With PBEsol, we obtain for Au1 O2 Rb1 (Cmcm) (under biaxial strain of +2.4% in the (001) plane) an a-axis lattice constant of 4.840 Å, a length of lattice vector b of 12.38 Å, a c lattice constant of 5.995 Å, a theoretical density of 5.812 g/cc, an avg. NN distance rNN of 2.219 Å and a shortest center-to-vertex distance in the Rb coordination polyhedron of 2.849 Å. In experiments on Au1 O2 Rb1 (Cmcm), a = 4.56, b = 12.3, c = 5.96 Å (diffraction, on the paper's own axes). In experiments on unstrained Au1 O2 Rb1 (KCuO2 type, Cmcm), the density is 6.2 g/cm³ (X-ray diffraction).

With PBEsol, we obtain for Co1 Ni3 Si8 (Cmmm) (under biaxial strain of -0.5% in the (001) plane) an a-axis lattice constant of 7.532 Å, a length of lattice vector b of 10.64 Å, a c lattice constant of 3.805 Å, a theoretical density of 5.005 g/cc, an avg. NN distance rNN of 2.295 Å and a shortest center-to-vertex distance in the Ni coordination polyhedron of 2.303 Å.

Calculations on Al1 Cl1 Cu1 N1 (R3m) with PBEsol yield an a-axis lattice constant of 3.388 Å, a c lattice constant of 18.81 Å, a theoretical density of 3.728 g/cc and an avg. NN distance rNN of 2.013 Å.

With r2SCAN, we obtain for C4 Hf1 Mo1 Ta2 (R3m) an a-axis lattice constant of 3.166 Å, a c lattice constant of 31.03 Å, a theoretical density of 12.66 g/cc and an avg. NN distance rNN of 2.227 Å.

With PBE, we obtain for Zr3TiO8 (Amm2) (-0.5% uniaxial strain along [100]) an a-axis lattice constant of 3.564 Å, a length of lattice vector b of 7.146 Å, a c lattice constant of 10.59 Å, a theoretical density of 5.534 g/cc, an avg. NN distance rNN of 2.010 Å and a shortest center-to-vertex distance in the O coordination polyhedron of 1.939 Å.

Calculations on Ca2 Ir1 Mn1 O6 (P21/c) with PBE+U yield an a-axis lattice constant of 5.453 Å, a length of lattice vector b of 5.689 Å, a c lattice constant of 9.338 Å and a ∠(a, c) of the conventional cell of 125.2 °.

With PBEsol, we obtain for Al1 Ga1 In1 N3 (Cm) (under biaxial strain of +3% in the (001) plane) an a-axis lattice constant of 12.48 Å, a length of lattice vector b of 3.362 Å, a c lattice constant of 7.601 Å, a theoretical density of 5.489 g/cc, an avg. NN distance rNN of 1.962 Å and a shortest center-to-vertex distance in the N coordination polyhedron of 1.893 Å.

With PBEsol, we obtain for MnSe (R-3m) (+1.5% biaxial strain in the (0001) plane) an a-axis lattice constant of 3.810 Å, a c lattice constant of 9.022 Å, a theoretical density of 5.881 g/cc, an avg. NN distance rNN of 2.665 Å, a shortest center-to-vertex distance in the Se coordination polyhedron of 2.665 Å and a largest Se–ligand distance in the first coordination shell of 2.665 Å. Experiment gives unstrained MnSe (α, NaCl type, Fm-3m) a density of 5.47 g/cm³ (X-ray lattice constant).